## Gd2Ba3P4S16 (Pbcn)
revPBE results
spin moment at the Gd site: 6.90 μB

## half-Heusler SnPdHf (F-43m)
r2SCAN+D3 results
unit-cell edge length a: 6.296 Å
experiment: a = 6.299 Å (diffraction)

## 3C-carborundum (F-43m)
PBE0 results
calculated direct band gap: 6.46 eV
experiment: smallest direct gap = 6.0 eV (cubic, 300 K)

## CuSiO3·H2O dioptase
r2SCAN0 results
C33: 188 GPa
C44: 48.0 GPa
C66: 45.5 GPa

## rock-salt vanadium(II) oxide (Fm-3m)
BEEF-vdW, with its ensemble's spread results
formation enthalpy: -1.7 eV/atom
experiment: formation enthalpy = -432 kJ/mol (cubic)

## cubic mercury difluoride
GGA-PBEsol results
calculated band-gap energy: 0.8 eV

## β-sodium tetrahydridoborate (P42/nmc)
optB86b-vdW results
polycrystalline shear modulus G: 11.9 GPa
tensile modulus (isotropic): 30.2 GPa
Poisson coefficient ν in the isotropic approximation: 0.266

## CsCl-type IrZr
MS2 results
spin moment at the Ir site: 0.00 μB

## coloradoite (mercury(II) telluride)
HSE06+D3 results
remark: without LO-TO splitting
highest Γ-point phonon frequency: 117 cm⁻¹
experiment: HgTe (zinc blende, F-43m): highest zone-centre phonon = 116 cm⁻¹ (film, 1.5 K, resonant Raman scattering)

## FeSi-type rhenium monosilicide
vdW-DF3-opt2 results
mean atomic volume: 14 Å^3/atom
experiment: volume = 13.61 Å³/atom (diffraction)

## FeGe2 (I4/mcm)
r2SCAN meta-GGA results
spin moment at the Fe site: 2.08 μB
experiment: ordered moment = 1 μB (for Fe, 4.2 K, approximate)

## FeB-type lanthanum monosilicide (Pnma)
BEEF-vdW results
net magnetic moment μ: 0.0 μB per atom

## titanium tin carbide MAX phase (P63/mmc)
r2SCAN+D3 results
C33: 293 GPa
C44: 109 GPa
C66: 101 GPa

## Os2Si3 (Pbcn)
r2SCAN meta-GGA results
formation enthalpy: -0.5 eV/atom
experiment: formation enthalpy = -49.5 kcal/mol (298 K)

## CaZnOS (calcium zinc oxysulfide) (P63mc), geometry optimized with r2SCAN
LC-ωPBE results
calculated band-gap energy: 9.0 eV
experiment: band gap = 3.7 eV (experimental value quoted from Sambrook et al. 2007)

## zircon erbium vanadate
vdW-DF2 results
polycrystalline shear modulus G: 51.2 GPa
tensile modulus (isotropic): 136 GPa
Poisson coefficient ν in the isotropic approximation: 0.325
C11: 238 GPa
C12: 46.7 GPa
C13: 81.2 GPa
experiment: C11 = 256.6 GPa (Brillouin scattering), C12 = 53 GPa (Brillouin scattering), C13 = 79 GPa (Brillouin scattering)

## Zn2EuP2 (P-3m1)
r2SCANh results
calculated band-gap energy: 0.4 eV

## scacchite (manganous chloride)
r2SCAN+D4 results
mean atomic volume: 23 Å^3/atom

## B1 potassium bromide
r2SCAN0 results
remark: of the electrons alone, at long wavelengths
n: 1.54
optical anisotropy Δn: 0.000
experiment: refractive index = 1.56 (at 632 nm)

## gahnite (zinc aluminate)
HSE06+D3 results
incompressibility: 221 GPa
experiment: bulk modulus = 201.7 GPa (normal spinel, high-pressure powder X-ray diffraction)

## spinel zinc thiochromite (Fd-3m)
vdW-DF-cx results
remark: without LO-TO splitting
highest Γ-point phonon frequency: 386 cm⁻¹

## L21 AlHfNi2
r2SCAN+D4 results
mean atomic volume: 14 Å^3/atom

## Co3CeB2 (P6/mmm)
optB86b-vdW results
spin moment at the Ce site: 0.00 μB
spin moment at the Co site: 0.00 μB

## rhombohedral perovskite cesium tribromogermanate
r2SCAN+D3 results
unit-cell edge length a: 7.857 Å
c lattice constant: 9.918 Å
experiment: a = 7.899, c = 9.998 Å (powder X-ray diffraction)

## orthorhombic calcium dichloride (Pnnm)
HSE06 hybrid DFT results
unit-cell edge length a: 6.358 Å
lattice parameter b: 6.473 Å
experiment: a = 6.24, c = 4.2 Å (on the paper's own axes)

## alpha-elemental magnesium
optB88-vdW results
remark: without LO-TO splitting
highest Γ-point phonon frequency: 237 cm⁻¹
experiment: highest zone-centre phonon = 241 cm⁻¹ (hcp, 290 K, Γ3+ mode, from force-constant fit to measured phonon data)

## In3CuK2Se6 (C2/c)
revPBE results
formation enthalpy: -0.7 eV/atom

## hafnium tin carbide MAX phase
HSE06+D3 results
polycrystalline shear modulus G: 108 GPa
tensile modulus (isotropic): 266 GPa
Poisson coefficient ν in the isotropic approximation: 0.229
C11: 295 GPa
C12: 72.9 GPa
C13: 113 GPa
experiment: Young's modulus = 237 GPa

## D022 VAl3 (I4/mmm)
LAK results
unit-cell edge length a: 3.759 Å
c lattice constant: 8.269 Å
experiment: a = 3.78, c = 8.33 Å (D0_22)

## KIO4 (potassium metaperiodate) (I41/a)
HSE06 hybrid DFT results
formation enthalpy: -0.6 eV/atom
experiment: formation enthalpy = -467.2 kJ/mol (298 K)

## MnBr2 (P-3m1)
r2SCANh results
formation enthalpy: -1.4 eV/atom
experiment: formation enthalpy = -384.9 kJ/mol (hexagonal, 298 K)

## CdCl2-type nickelous chloride
r2SCAN meta-GGA results
calculated band-gap energy: 2.4 eV
experiment: band gap = 4.7 eV (single crystal, 100 K, photoconductivity)